| compound | system | functional | remark | calculated least direct gap [eV] | observed |
|---|---|---|---|---|---|
| beta-P4Ru | r²SCAN-relaxed geometry | LC-ωPBE | - | 6.83 | band gap = 0.64 eV (h, triclinic, powder, 400 to 550 K, thermal gap, twice the resistivity activation energy, resistivity vs temperature) |
| monoclinic GeP | lattice parameters and atomic positions from r2SCAN+rVV10 | HISS | - | 1.62 | band gap = 0.9 eV |
| defect pyrochlore AgO3Sb | r²SCAN-relaxed geometry | an optimally tuned hybrid with spin-orbit coupling | - | 3.73 | band gap = 2.3 eV (powder, spectroscopic ellipsometry) |
| pyrochlore Nd2O7Zr2 | - | DFT (PBE) | 4f levels left out | 3.58 | - |